Computed values

At the r²SCAN level, MoZn₇Ge₈As₁₂P₄ (No. 1) shows a shear modulus of 44 GPa and a Young's modulus of 110 GPa.

At the r²SCAN level, Hf6CoAl2 (P-62m) shows a shear modulus of 70 GPa and a Young's modulus of 177 GPa.

According to r²SCAN, La₃VO₆ (No. 36) (remark: the magnetic order is undecided) has a net magnetic moment of 0.20 μB/atom.

According to r²SCAN+U+rVV10, perovskite InCrO₃ has a largest atomic moment of 2.40 μB, a magnetisation of 0.00 T and a lead of parallel spins over the best other order of -18 meV per magnetic atom. In the lab, it shows an ordered moment of 2.5 μB (for Cr, 1.5 K, neutron powder diffraction).

According to r²SCAN, U₂Ru₅In (No. 55) has a density of 13.75 g/cm³, an energy above competing phases of -3 meV/atom, a cohesive energy of 5.93 eV/atom and a states at Fermi level of 0.70 per eV per atom.

At the HSE06 level, scheelite-type KTcO₄ (No. 88) shows a calculated least direct gap of 4.76 eV.

At the r²SCAN level, Na₂SO₄-V shows a formation energy of -1.97 eV/atom. Experiment gives it a formation enthalpy of -1384.5 kJ/mol (298 K).

According to r²SCAN, the Asᵢ defect in Co₁₀GaB₃ (No. 225) has a binding energy of one added As atom of 0.23 eV, a volume that one added As atom takes up of 7.5 Å³ and a change of the cell's net moment with one As atom added of 0.72 μB.